Crystal  Symmetry  Case  Method  Remark  Result  lab value
Rh8FeCo  Cmmm  -  PBEsol+DMFT  -  largest lasting magnetic moment of any d shell in the paramagnetic regime 2.154 μ_B; maximum equal-time d-shell moment 2.580 μ_B  -
Ag4 Al3 Ga1 Te8  P1, No. 1  -  HSE06  -  calculated band gap 1.68 eV  -
12R-Ba4CeMn3O12  -  -  r2SCAN  not the ground state  largest atomic spin magnetic moment 2.480 μ_B  -
Hf4NiSn  P4/mcc  -  SevenNet-0 (machine-learned potential)  -  bulk modulus K 108 GPa  -
(111)-oriented cubic CeO2 surface  -  9.3 Å thick film  HSE06  -  calculated direct band gap 3.695 eV  bulk CeO2 (fluorite, Fm-3m): smallest direct gap = 3.37 eV (powder, diffuse reflectance)
Hf1 Sb2  Pnnm, No. 58  -  HISS  -  calculated band gap 0.00 eV  -
Bi1 Ga2 O8 Sb1  Cmmm, No. 65  -  HSEsol  -  calculated direct band gap 1.542 eV  -
As1 Nb3 Te3  P63/m, No. 176  -  r2SCAN  -  density of states N(E) averaged over approximately E_F ± 0.4 eV 0.412 states/eV per atom  -
Ag3 Cu1 Zn12  P4/mmm, No. 123  Cd-on-Zn substitution (site 2 of 5), dopant: Cd, 8.33%  LAK  -  density of states N(E) averaged over approximately E_F ± 0.4 eV 0.241 states/eV per atom  -
K1 Sc1 Se1 Te1  R3m, No. 160  neutral Sc-on-K antisite, vs. pure elements, 28 atoms/cell  PBEsol  -  E_form 1.52 eV  -
Cu1 La1 Ni4  P-6m2, No. 187  Au-on-Cu substitution, 1 out of 6  PBEsol  -  density of states N(E) averaged over approximately E_F ± 0.4 eV 0.999 states/eV per atom; spin polarisation of the electronic states near the Fermi level -15.84 %; largest atomic spin magnetic moment 0.177 μ_B  -
Ag1 Al2 Cu1 Se8 Zn4  Cm, No. 8  -  r2SCAN  -  formation energy from the elements -0.75 eV atom⁻¹  -
Al6 Co1 Cu2 Ni3  Amm2, No. 38  neutral Al-on-Ni antisite (site 1 of 3), calculated in a cell of 24 atoms  BLYP  -  density of states N(E) averaged over approximately E_F ± 0.4 eV 0.312 states/eV per atom; spin polarisation of the electronic states near the Fermi level -1.48 %; cell spin magnetic moment 0.226 μ_B; largest atomic spin magnetic moment 0.122 μ_B  -
Mn1 Te2  P-3m1, No. 164  isolated sheet, 2-layer  r²SCAN+rVV10  -  workfunction 4.98 eV  -
Al1 Co2 Ge1  Fm-3m, No. 225  -  PBEsol+DMFT  -  largest lasting magnetic moment of any d shell in the paramagnetic regime 0.333 μ_B; maximum equal-time d-shell moment 1.340 μ_B  -
Co4 P1 Si3 Y2  P4mm, No. 99  Ni-on-Co substitution (next to 4 Si), 1 out of 16  r2SCAN  doubtful  cell spin magnetic moment 7.425 μ_B  -
(11-20)-oriented Na2 O2 Sr1 surface  P-3m1, No. 164  5.6 Å thick film  LDA  -  electron affinity 1.84 eV  -
Mg6AgAl  I4/mmm  (100) surface, 11.2 Å film  SG4  doubtful: it includes the strain energy of another functional's geometry  surface energy γ 0.88 J/m²  -
Nb3 Pd1 Ti4  Pmmm, No. 47  neutral Ti-on-Nb antisite (8-fold site), calculated in a cell of 32 atoms  vdW-DF2  -  density of states N(E) averaged over approximately E_F ± 0.4 eV 1.424 states/eV per atom  -
Ti4InC2P  P-6m2  (11-20) surface, 4.7 Å film  r2SCAN  -  surface energy γ 2.32 J/m²  -
(10-10)-oriented Al2 Ga1 O6 Sc1 surface  P-3m1, No. 164  10.9 Å thick film  LDA  -  calculated direct band gap 2.426 eV  -
Ti6CoSe2  P-62m  (10-10) surface, 5.9 Å film  HSE06  -  calculated band gap 0.00 eV  -
(11-20)-oriented Cd1 Ga1 Sb1 Te1 surface  R3m, No. 160  4.4 Å thick film  HSE12s  -  electron affinity 3.40 eV  -
Mo4 Nb2 W3  P-3m1, No. 164  -  PBEsol  -  C33 389.5 GPa; C44 144.2 GPa; Voigt-Reuss-Hill Poisson ratio ν_VRH 0.304; longitudinal wave velocity of the polycrystalline aggregate 5.787 km/s; v_t (polycrystal) 3.073 km/s; elastic-constant Debye temperature T_D 406.9 K  -